First-principles data

crystal & symmetry & system & theory & remark & result & expt. \\
\hline
organosilicate glass (SiCOH) in porous form (methyl:Si = 2:3, cell formula Si$_{27}$C$_{18}$O$_{45}$H$_{54}$) & - & reaction Si-O + NH3 → Si-NH2 + H-O of one molecule with one Si-O bond, lowest among the bonds of this kind examined & PBE0-D3(BJ) on r²SCAN+rVV10 geometries & barely checked against measurements; the glass is a bond-switching model; probably about 0.2 eV too low, to judge by coupled cluster on molecules & saddle-point energy (isolated molecule + pristine glass taken as zero) 0.99 eV & - \\
reaction Ru(C6H6)(chd)* → Ru(C6H6)* + chd* on Ru(0001) precovered with 7.5 O per nm² & - & 1.59 nm² cell, chd: 1,3-cyclohexadiene & RPBE//rev-vdW-DF2 & - & transition-state energy relative to the gas-phase reactant 4.37 eV & - \\
O vacancy close to the o-Hf$_{0.5}$Zr$_{0.5}$O$_{2}$(100)/a-SiO$_{2}$ heterointerface & - & 1.8 Å into the orthorhombic Hf0.5Zr0.5O2 from interface 1, at a site bonded to 2 Hf + 1 Zr, Fermi level at the VBM of orthorhombic Hf0.5Zr0.5O2, against O2 molecules & HISS & one site in one model; not checked against measurements & E$_{form}$(q = +1) 2.13 eV; E$_{form}$(q = 0) 6.80 eV; E$_{form}$(q = -1) 12.76 eV; E$_{form}$(q = -2) 18.63 eV & - \\
monoclinic HfO2 & P21/c & S on O's site, charge +1, spin 1/2, on the O site with 3 Hf at a mean 2.08 Å, about C1 symmetry, nucleus: O with 4 Hf at 2.13 to 2.29 Å, 2.92 Å from the atom with the most spin & HSE06 & this charge is never the stable one & site-projected net spin of p character (PAW sphere) 0.011 electrons & - \\
anatase titanium(IV) oxide & I4$_{1}$/amd & Co$_{\mathrm{Ti}}$ center, lowest-energy configuration for each charge state & HSE06 & the supercell may bias an open shell's anisotropy; not checked against measurements & defect level E(-1/-2) − E$_{v}$, hydrostatic strain with ΔV/V₀ = -1.5% 2.443 eV; defect level E(-1/-2) − E$_{v}$, (001) biaxial strain of -2% 2.611 eV; defect level E(-1/-2) − E$_{v}$ in the most stable orientation, uniaxially stressed along [100] to -1% strain 2.443 eV & - \\
a Si vacancy near the interface of Si3N4 on Si(001) & - & 3.8 Å into the Si from interface 2, at a site bonded to 4 Si & HSE06 & one site in one model; this method missed its lab check & one third of the trace of the 29Si hyperfine tensor A, atom with the most spin, charge state -1 -402.5 MHz & - \\
a-SiO$_{2}$ (4.1 Si-CH$_{3}$/nm²) & - & surface C atom (bonded to 3 H and Si; 0.7 Å below the surface's top heavy atom; one of 6 alike) & r²SCAN+rVV10 & one small patch, and a learned potential made the glass & bond distance R(C–H) 1.09 Å; bond distance R(C–Si) 1.85 Å & - \\
Si(100)(2×1)-H, one H atop each dimer atom & - & etch step H2O2(g) → H2O (near the surface, with no covalent bond to it) + O (on its neighbour Si and the site's own Si), with the surface's Si-Si (the named bond) parted (the first reaction of H2O2 near the Si-Si back bond of (*Si)2Si(OH)2; once the site has reacted with 1 H2O), surface unit cell of 1.18 nm² & HSE06-D3(BJ)//r²SCAN+rVV10 with a ωB97M-V cluster correction & not checked against measurements & initial-state adsorption energy E$_{ads}$ (negative values indicate binding) -0.55 eV; product energy with respect to the separated reactants -5.90 eV & - \\
InGaZnO$_{4}$ in the amorphous state & - & O atom (neighbours Ga at 1.84 Å (which has 4 O), Ga at 1.86 Å (5 O), In at 2.16 Å (5 O); 2.59 Å from the defect) at interstitial H (charge -1; as H on metal; nearest metals Zn at 1.7 Å, In at 1.9 Å, Zn at 2.7 Å, In at 2.9 Å and Ga at 3.3 Å) & r2SCAN & not checked against measurements; a learned potential made the glass; usually not the lowest form at this charge; includes a lasting rearrangement of the glass; without the cell's charged background, about 0.2 eV higher per unit of positive charge; with the core hole its sign may differ & initial-state O 1s core-level binding energy shift relative to the O average in the defect-free film 0.33 eV; O 1s binding energy shift in the initial-state approximation, relative to the same atom without the defect -0.28 eV & - \\
gas-phase abstraction Ir(acac)(cod) + H → Ir(CH3C(O)CHC(CH2)O)(cod) + H2 & - & acac: acetylacetonate, cod: 1,5-cyclooctadiene & ωB97X-D3(BJ) & - & entropy of activation at 298 K and 1 bar (doublet pathway, from separated reactants) -94.6 J/(mol K); vibrational zero-point component of Δ‡H on the doublet PES referenced to the separated reactants -6.6 kJ/mol & - \\
gaseous WS2 & - & name: tungsten disulfide & B2GP-PLYP-D3(BJ)//ωB97X-D3(BJ) & the singlet is spin-contaminated, so the true gap may differ much; a ground state's spin is unsure & electronic energy difference (singlet minus triplet) 0.04 eV & - \\
Pd substituting for N in free-standing single-layer h-BN & - & - & rev-vdW-DF2 & the conduction band edge is a weakly bound state; such values missed their lab check & (+/0) thermodynamic transition level below the conduction band edge 2.82 eV; (0/-) thermodynamic transition level below the conduction band edge 0.42 eV & - \\
KNb4O5F & P4/mmm & - & r2SCAN & - & a 4.162 Å; c lattice constant 8.375 Å & a = 4.155, c = 8.377 Å (X-ray diffraction) \\
an adlayer of AlCl on Al-terminated RuAl(100) & - & 1.07 nm² cell & optB88-vdW//rev-vdW-DF2 & not checked against measurements & average chemisorption or physisorption energy per adsorbate at 0.9 per nm², negative if bound -1.44 eV; average chemisorption or physisorption energy per adsorbate at 3.7 per nm², negative if bound -2.06 eV; average chemisorption or physisorption energy per adsorbate at 4.7 per nm², negative if bound -2.04 eV; average chemisorption or physisorption energy per adsorbate at 5.6 per nm², negative if bound -1.98 eV; average chemisorption or physisorption energy per adsorbate at 6.5 per nm², negative if bound -1.93 eV; average chemisorption or physisorption energy per adsorbate at 8.4 per nm², negative if bound -1.79 eV & - \\
gas-phase reaction SbH2Et → SbH + C2H6 & - & - & ωB97M-V//PBE0-D3(BJ) & not checked against measurements & ΔH_298K for the reaction 61.8 kJ/mol; G(products) − G(reactants) at 298 K and 1 bar 25 kJ/mol; G(products) − G(reactants) at 500 K and 1 bar -1 kJ/mol; G(products) − G(reactants) at 700 K and 1 bar -25 kJ/mol & - \\
amorphous In-Ga oxide (In:Ga = 1:2) & - & O atom (bonded to 2 In and 1 Ga; 2.87 Å from the defect) at interstitial H (charge -1; as H on metal; nearest metals In at 1.8 Å, Ga at 1.9 Å, Ga at 3.2 Å, In at 3.3 Å and Ga at 3.7 Å) & LAK on r²SCAN geometries & such values missed their lab check; a learned potential made the glass; usually not the lowest form at this charge & ¹⁷O QCC (C_Q) 4.69 MHz & - \\
amorphous mixed oxide of indium, gallium and zinc in the atomic proportions 2:1:1 & - & O atom (bonded to 3 In and 1 Zn at 1.99 to 2.28 Å), non-defective cell, melt-quench realization 6 & LAK on r²SCAN geometries & such values missed their lab check; a learned potential made the glass & ¹⁷O QCC (C_Q) -2.13 MHz & - \\
aqueous-phase hydrolysis of the Si-O linkage by H$_{3}$O⁺ in the Si(OSiH$_{3}$)$_{3}$-OSiH$_{3}$ cluster representing SiO$_{2}$ & - & extra explicit waters: 3, etchant: 1 M, mechanism: associative & PBE0-D3(BJ)/SMD//B3LYP-D4 & this method missed its lab check; probably too high, as the hydronium must stay beside the bond & G$_{rel}$ of the reactant complex (RC) at 25 °C, with the infinitely separated reactants set to zero 38.6 kJ/mol; free-energy difference at 25 °C (first intermediate, an adduct, minus separated reactants) 96.7 kJ/mol; Gibbs free energy of the second transition state (H transfer) relative to the separated reactants at 25 °C 95.5 kJ/mol; ΔG(separated reactants → adduct Int2) at 25 °C 87.6 kJ/mol; Gibbs energy ΔG of the Si–O bond-breaking transition state TS3 at 25 °C referenced to infinitely separated reactants 89.6 kJ/mol; Gibbs free energy of the product complex relative to the separated reactants at 25 °C 50.6 kJ/mol & - \\
layered hexagonal (held flat) AlN with Lu on 33.3% of the cation sites & - & stress-free, one quasi-random Al32Lu16N48 cell & LDA & not checked against measurements & ΔE vs. wurtzite (B4) 126.9 meV per formula unit & - \\
polar orthorhombic Hf$_{0.5}$Zr$_{0.5}$O$_{2}$ (space group Pca2₁) & - & single-domain (001) epitaxial film at 0% in-plane biaxial strain, single Hf$_{16}$Zr$_{16}$O$_{64}$ SQS, 1 ∥ long axis, 3 ∥ polarization defined relative to the fluorite phase & LDA & not checked against measurements & elastic stiffness C$_{11}$ 419 GPa; elastic stiffness C$_{22}$ 407 GPa; elastic stiffness C$_{33}$ 388 GPa; elastic stiffness C$_{23}$ 137 GPa; elastic stiffness C$_{13}$ 133 GPa; elastic stiffness C$_{12}$ 171 GPa & - \\
neutral Zr atom interacting with a neutral I atom in vacuum & - & lowest state found, E(AB) − E(A) − E(B) & scalar-relativistic CCSD(T) & not checked against measurements & pair potential V(r) at r = 0.8 Å 624.1 eV; pair potential V(r) at r = 0.9 Å 397.0 eV; pair potential V(r) at r = 1 Å 264.1 eV; pair potential V(r) at r = 1.1 Å 180.1 eV; pair potential V(r) at r = 1.2 Å 124.0 eV; pair potential V(r) at r = 1.4 Å 59.23 eV & - \\
CH$_{2}$NCH on a tetragonal MoSi$_{2}$(110) surface terminated by both Mo and Si atoms & - & - & r²SCAN+rVV10//rev-vdW-DF2 & the same calculation in rev-vdW-DF2 missed its lab check & formation energy E$_{f}$ with respect to gaseous CH$_{4}$, NH$_{3}$ and H$_{2}$ 2.41 eV & - \\
CH$_{2}$CCHCCH(ads) → CHCCHCCH(ads) + H(ads) on Si-terminated PtSi(011) (axes b < a < c) & - & - & optB88-vdW//rev-vdW-DF2 & not checked against measurements & reaction energy with each species adsorbed separately 0.17 eV & - \\
H$_{2}$O adsorbed on the clean Pt(111) surface & - & 0.94 intact molecules per nm² & RPBE & the same calculation in r2SCAN+rVV10 missed its lab check & energy of adsorption, negative when adsorption is favorable -0.05 eV & - \\
2H-molybdenum(IV) telluride & - & As$_{\mathrm{Mo}}$ center & G0W0@r²SCAN + r²SCAN+rVV10 relaxation energies & not converged with the cell's size; not checked against measurements & (0/-) thermodynamic transition level above the valence band edge 0.56 eV & - \\
product complex of the gas-phase reaction Al(CH3CH(CH3)O)(CH3)2 + HOSiH2OSiH2OH → Al(OSiH2OSiH2OH)(CH3)2 + CH3CH(CH3)OH & - & singlet; second reactant: a molecular model of a pair of neighbouring silanols; surface modeled: silica & ωB97X-D3(BJ) & - & distance between the H and O atoms that become bonded in the reaction 0.99 Å; Mayer bond order (MBO) of the H–O bond created during the reaction 0.87 & - \\
transition state of the gas-phase reaction Hf(MeCp)2(CH3)2 + HOSiH2OSiH2OH → Hf(OSiH2OSiH2OH)(MeCp)2(CH3) + CH4 & - & singlet path; second reactant: a molecular model of a pair of neighbouring silanols; surface modeled: silica & ωB97X-D3(BJ) & - & interatomic distance R(H-C) of the incipient bond 1.57 Å; Mayer bond order of the developing hydrogen–carbon bond 0.27 & - \\
gas-phase dissociative electron attachment e⁻ + AsEt2 → AsEt⁻ + C2H5 & - & - & CCSD(T)//ωB97X-D3(BJ) & not checked against measurements & 0 K thermochemical limit for the reaction 1.59 eV & - \\
LuNi$_{4}$Sn & F$\bar{4}$3m & r2SCAN-relaxed structure & r²SCAN + Boltzmann transport with a constant mean free path & this method missed its lab check; the bands' parts of the mean Hall coefficient nearly cancel, so unequal scattering could change even its sign & ordinary low-field Hall coefficient R$_{H}$ at 295 K (negative for electrons) 0.335 ×10⁻¹⁰ m³/C & - \\
α-aluminum(III) oxide & R$\bar{3}$c & Ga$_{\mathrm{Al}}$-N$_{\mathrm{O}}$ pair, q = -1 & r2SCAN & such values missed their lab check & initial-state ΔE$_{B}$(O 1s), defective minus perfect crystal, for a single atom 2.3 Å from the defect centre (lower signed value of 2 site types there) -0.73 eV; initial-state O 1s core-level binding energy shift relative to the pristine crystal for an atom 2.3 Å from the defect center (higher value of 2 inequivalent site types at that distance) -0.60 eV; initial-state chemical shift of the O 1s binding energy with respect to the defect-free host, averaged over 2 atoms located 2.4 Å from the center of the defect -0.26 eV; O 1s initial-state CLS (binding-energy scale, perfect-crystal reference) of one atom at a distance of 2.8 Å from the defect centre -0.67 eV; O 1s initial-state CLS (binding-energy scale, perfect-crystal reference) of one atom at a distance of 2.9 Å from the defect centre -0.44 eV; O 1s initial-state CLS (binding-energy scale, perfect-crystal reference) of one atom at a distance of 3.0 Å from the defect centre -0.44 eV & - \\
fluorinated β-Ga2O3(010), with 11.6 F per nm² & - & ligand transfer F* + BBr3 → Br* + BFBr2, which hands Br to a top Ga atom (originally bonded to 3 F and 2 O), 1.37 nm² cell & rev-vdW-DF2//r²SCAN+rVV10 & not checked against measurements; the ligand ends on another atom; the surface is metastable, as it has a lower form & ΔE (separated reactants → separated products) -1.12 eV & - \\
amorphous InGaO_x (In/Ga = 1/5) & - & O atom (bonded to 1 In and 2 Ga at 1.92 to 2.09 Å), non-defective cell, melt-quench realization 1 & LAK on r²SCAN geometries & such values missed their lab check; a learned potential made the glass & ¹⁷O QCC (C_Q) 4.60 MHz & - \\